Computed values

Zr₈Cu intermetallic (I4/mmm), (0 0 1) facet, 4.2 Å thin film by HSE06 hybrid DFT => density of states within about 0.2 eV of the Fermi energy 0.790 states/eV per atom
CaCo2As2 (P4/nmm) by DFT (PBEsol) => density of states within about 0.2 eV of the Fermi energy 0.617 states/eV per atom, spin polarization near the Fermi level 10.83 %, maximum atom-resolved spin moment 0.528 μ_B; vs measured: CaCo2As2 (I4/mmm): ordered moment 0.37 μB (for Co, 10 K, saturation magnetisation)
Sc₂NiIn₂Sn₄ intermetallic (Cmmm) by HISS => density of states within about 0.2 eV of the Fermi energy 0.429 states/eV per atom
AsIn₂N (Pmc2₁) by r2SCAN+SOC => density of states within about 0.2 eV of the Fermi energy 0.045 states/eV per atom
(1 1 1)-oriented fcc Pt surface, 9.0 Å thin film by r2SCAN meta-GGA => density of states within about 0.2 eV of the Fermi energy 1.804 states/eV per atom
hafnium germanide (Hf₂Ge) (I4/mcm) by optPBE-vdW => density of states within about 0.2 eV of the Fermi energy 0.415 states/eV per atom
WMoIrAg (Pmm2), (010) surface, 6.7 Å film by DFT (PBEsol) => density of states within about 0.2 eV of the Fermi energy 0.731 states/eV per atom
Ca₂LaIr intermetallic (Pnma), (1 0 0) facet, 3.8 Å thin film by vdW-DF-cx => density of states within about 0.2 eV of the Fermi energy 0.682 states/eV per atom
hafnium carbide (Hf₄C₃) (R3̄m) by rVV10 => density of states within about 0.2 eV of the Fermi energy 0.385 states/eV per atom
WPd₃ intermetallic (Pmmn) by MS-PBEl => density of states within about 0.2 eV of the Fermi energy 0.623 states/eV per atom
lanthanum copper phosphide (LaCu₂P₂) (I4/mmm), (1 0 1) facet, 11.0 Å thin film by DFT-LDA => density of states within about 0.2 eV of the Fermi energy 0.355 states/eV per atom
Ta2CrS6 (C2/m), sheet, 1 layer by r2SCAN meta-GGA => density of states within about 0.2 eV of the Fermi energy 0.270 states/eV per atom, spin polarization near the Fermi level -47.50 %, maximum atom-resolved spin moment 2.657 μ_B
MnFeAl (P4/nmm), (101) surface, 10.7 Å film by DFT (PBEsol) => density of states within about 0.2 eV of the Fermi energy 0.825 states/eV per atom, spin polarization near the Fermi level 34.76 %, maximum atom-resolved spin moment 2.724 μ_B
HfAuIn (P-6m2), (11-20) surface, 4.7 Å film by HSE06 hybrid DFT (remark: doubtful) => density of states within about 0.2 eV of the Fermi energy 0.742 states/eV per atom
Nb₂W₆Mo₃ intermetallic (C2/m), (1 1 0) facet, 4.4 Å thin film by r2SCAN meta-GGA => density of states within about 0.2 eV of the Fermi energy 0.955 states/eV per atom
titanium molybdenum carbide (Ti₂MoC₃) (Pnma), (0 0 1) facet, 13.7 Å thin film by HSE06 hybrid DFT => density of states within about 0.2 eV of the Fermi energy 0.266 states/eV per atom
MnCoPt2Ni2 (P2/m), (001) surface, 19.0 Å film by HSE06 hybrid DFT => density of states within about 0.2 eV of the Fermi energy 0.230 states/eV per atom, spin polarization near the Fermi level -15.94 %, maximum atom-resolved spin moment 4.026 μ_B
(1 0 0)-oriented Ga₂S₄Sb surface (I4/m), 14.4 Å thin film by DFT (PBEsol) => density of states within about 0.2 eV of the Fermi energy 0.596 states/eV per atom
AlNbCN (P3m1), (11-20) surface, 8.1 Å film by DFT (PBEsol) => density of states within about 0.2 eV of the Fermi energy 0.253 states/eV per atom
vanadium molybdenum silicide (VMoSi) (P6̄2m), (101̄0) facet, 17.2 Å thin film by DFT (PBEsol) => density of states within about 0.2 eV of the Fermi energy 0.674 states/eV per atom
Fe₂CoNi₃ intermetallic (P3̄m1), (112̄0) facet, 3.7 Å thin film by PBEsol+SOC => density of states within about 0.2 eV of the Fermi energy 1.266 states/eV per atom, maximum atom-resolved spin moment 2.890 μ_B, maximum on-site orbital magnetic moment (absolute value) 0.109 μ_B
HfPt2Cu (Pmmn) by DFT-LDA => density of states within about 0.2 eV of the Fermi energy 0.378 states/eV per atom
CaNi4Sb2 (I4/mcm), (101) surface, 13.5 Å film by DFT-LDA => density of states within about 0.2 eV of the Fermi energy 0.749 states/eV per atom
magnesium lanthanum phosphide (MgLa₂P₂), thin (100)-oriented layer, ~12 Å thick, indexed on the ordered crystal's axes by DFT-LDA => density of states within about 0.2 eV of the Fermi energy 0.450 states/eV per atom